DFT results

- HfTaC2 (space group P4/mmm): SevenNet-l3i5 (machine-learned potential) V/N 12 Å³/atom
- face-centered cubic Pd: DFT (LDA) V/N 14 Å³/atom [observed: volume = 14.75 Å³/atom (diffraction)]